Computed values

CuAl2-type Ta2Ni [I4/mcm] was studied in DFT-r2SCAN, where its bulk modulus K equals 232 GPa.

Within a search for surface states (r²SCAN), trigonal strontium zinc phosphide SrZn2P2 [P-3m1, no. 164] is found to have a theoretical extension of empty surface states into the gap from the conduction band edge of 0.00 eV, a theoretical extension of filled surface states into the gap from the valence band edge of 0.00 eV and a theoretical total in-gap energy width of surface states of 0.00 eV.

Within r²SCAN+rVV10, orthorhombic lithium iron iodide Li2FeI4 [Pnma, no. 62] is found to have a theoretical density of 4.40 g/cm³, a decomposition energy (negative if stable) of 38 meV/atom and an E_coh of 2.89 eV/atom.

Within r²SCAN+rVV10, orthorhombic sodium tin selenide NaSn2Se3 [Immm, no. 71] is found to have a bulk modulus K of 50 GPa.

Within DFT-r2SCAN, Hf3GeO8 [I-42m] is found to have a high-frequency dielectric constant of 4.52, a frequency of the lowest Γ-point optical mode of 89 1/cm and a maximum zone-center phonon frequency with LO-TO splitting of 795 1/cm.

The (0001) surface of BiSbTeSe2 [R3m] was studied in r²SCAN+rVV10, where its surface energy per unit area equals 0.18 J/m^2.

Within DFT-r2SCAN, the (11-20) facet of hexagonal intermetallic Zr5CuBi3 [P63/mcm, no. 193] is found to have a work function of 3.93 eV.

A neutral Cu-site vacancy in orthorhombic intermetallic Cu9Ag [Pmmm, no. 47] (Cu-rich) was studied in DFT-r2SCAN, where its ΔEf equals 0.75 eV.

Sr4Ca3Co4Sn(PO4)8 [P1] (carriers: holes) was studied in DFT-HSE06 (remark: without spin-orbit coupling), where its hole mass mh along the lowest-mass direction with the HSE06 hybrid functional equals 14.94 m_e, its maximum effective mass of holes over all directions with the HSE06 hybrid functional equals 45.79 m_e, its assured hole density-of-states effective mass (HSE06) equals 6.24 m_e, its hole Fermi surface complexity factor (HSE06) equals 0.3, its assured HSE06 complexity factor for holes equals 0.3 and its HSE06 minimum direct VB1–VB2 splitting near the VBM equals 0.71 eV.

hexagonal calcium cadmium oxide CaCd7O8 [P-6m2, no. 187] was studied in DFT-HSE06, where its ΔEf equals -1.27 eV/atom.

Within DFT-r2SCAN, a neutral Ga-site vacancy in tetragonal Ga2SbP [I-42d, no. 122] (Ga-rich) is found to have a ΔEf of 3.12 eV.

Within r²SCAN+rVV10, tetragonal magnesium zinc selenide Mg2Zn3Se5 [I-4m2, no. 119] is found to have a proportion of the equilibrium crystal habit covered by {001} faces of 3.2 %.

Within DFT-r2SCAN, orthorhombic intermetallic Ni3Rh2 [Immm, no. 71] is found to have a r.m.s. velocity on the Fermi surface of 4.22 10⁵ m/s, a plasma frequency along the a axis of 6.97 eV, an unscreened plasma frequency along b of 5.99 eV and a c-axis plasma energy ħω_p of 4.97 eV.

tetragonal magnesium zinc selenide MgZnSe2 [P-4m2, no. 115] was studied in r²SCAN+rVV10, without spin-orbit coupling, averaged at 300 K, over all directions, where its average effective mass of holes equals 0.94 m_e.

Within DFT-r2SCAN, CaPd3Sn2 [C2/m] is found to have a ΔEf of -0.66 eV/atom.

Ta2V2C3 [R-3m] was studied in DFT-r2SCAN, where its theoretical density equals 10.65 g/cm³, its decomposition energy (negative if stable) equals 61 meV/atom, its E_coh equals 7.49 eV/atom and its DOS(EF) equals 0.37 per eV per atom.

Within DFT-r2SCAN, the (21-30) surface of Ta2Co3Si [P63/mmc] is found to have a work function of 4.30 eV.

Within DFT-r2SCAN, cubic strontium bismuth nitride Sr3BiN [Pm-3m, no. 221] is found to have a magnetization M of 0.00 μB/atom.

Within DFT-r2SCAN, orthorhombic thallium tin oxide Tl2SnO3 [Pnma, no. 62] is found to have a donor level depth EC − ED (hydrogenic model) of 14.7 meV, a hydrogenic donor radius of 25.5 Å and a total (electronic + ionic) dielectric constant ε0 for screening of a point charge of 19.2.

When WSe2 (P63/mmc) is measured, the smallest direct gap is 1.62 eV (300 K, piezoreflectance). 2H-WSe2 [P63/mmc] was studied in DFT-HSE06, where its theoretical Eg (direct) equals 1.93 eV.

Within r²SCAN+rVV10, against HSE06's band edges, an As atom occupying a Se lattice site in orthorhombic Ag2SiSe3 [Cmc21, no. 36] is found to have an ionization energy of the deepest defect level, measured from the nearer band edge of 0.63 eV and a dopant acceptor ionisation energy from the valence-band edge of 0.63 eV.

The (10-12) facet of hexagonal strontium copper antimonide SrCuSb [P63/mmc, no. 194] was studied in DFT-r2SCAN, where its surface energy per unit area equals 0.75 J/m^2.

Within PBE0, monoclinic hafnium tin oxide Hf3SnO8 [P2, no. 3] is found to have an Eg^PBE0 of 6.27 eV.

Interstitial Cl in CaGd4O7 [P-1] was studied in DFT-r2SCAN (remark: with the framework broken), where its Eb of one added Cl atom equals -1.44 eV.

Within r²SCAN+rVV10, tetragonal intermetallic ZrZnAl2 [P4/mmm, no. 123] is found to have a magnetization M of 0.00 μB/atom.

Within r²SCAN+rVV10, Rb2PbO2 [P-1] is found to have a theoretical density of 5.59 g/cm³, a decomposition energy (negative if stable) of -12 meV/atom and an E_coh of 3.50 eV/atom.

triclinic calcium chromium tungsten oxide Ca16Cr15WO48 [P-1, no. 2] was studied in r²SCAN+U, where its largest site-resolved magnetic moment equals 2.13 μ_B, its magnetization equals 0.16 T and its magnetic energy difference ΔE = E_other − EFM (lowest-energy other order) equals -12 meV per magnetic atom.

Within DFT-r2SCAN, orthorhombic barium palladium phosphide BaPd4P2 [Cmmm, no. 65] is found to have a V/N of 19.2 A^3/atom.

A B interstitial defect in rhombohedral intermetallic Pt3Ag2 [R-3m, no. 166] was studied in DFT-r2SCAN, where its Eb of one added B atom equals 1.14 eV, its ΔV_rel(B_i) equals 9.9 Å3 and its change in total cell magnetisation on addition of one boron atom equals 0.00 μ_B.

Within DFT-r2SCAN, orthorhombic titanium tin oxide TiSn7O16 [Immm, no. 71] is found to have a V/N of 11.9 A^3/atom.

orthorhombic strontium gallium arsenide SrGaAs [Pnma, no. 62] was studied in DFT-r2SCAN, where its ΔEf equals -0.96 eV/atom.

The (112) facet of CuAu-ordered Ga2AsP [P-4m2, no. 115] was studied in the study of adsorption in HSE06 (starting from r²SCAN's structures), where its HSE06-calculated oxygen adsorption energy ΔE_O equals 0.87 eV, its HSE06-calculated sulfur adsorption energy ΔE_S equals 0.27 eV and its E_ads(O) − E_ads(S) (HSE06) equals 0.60 eV.